Compound & Symmetry & System & Theory & Remark & Highest zone-center phonon [cm⁻¹] & measured \\
\hline
γ-ZrH & - & P = 3 GPa & DFT-PBE & without LO-TO splitting & 1344 & - \\
SiGe & Ama2 & +1.6% uniaxial strain along [100], other dimensions held & DFT (LDA) & without LO-TO splitting & 472 & Si0.5Ge0.5 (diamond-type random alloy, Fd-3m): highest zone-centre phonon 490 cm⁻¹ (film, 300 K, Raman scattering) \\